Task: estimate the PET-OMAD-S (machine-learned potential) result for MgZn2O3 [Imm2].
Answer: average lattice thermal conductivity at room temperature 30.74 W m⁻¹ K⁻¹ and isotropic average of the lattice thermal conductivity tensor at room temperature in the absence of isotopic disorder 33.10 W m⁻¹ K⁻¹

In the lab, SrMoO4 (I41/a) shows a volume of 14.64 Å³/atom (298 K, diffraction).
Task: estimate the r²SCAN result for scheelite-type SrMoO4.
Answer: average volume per atom 14.6 Å³/atom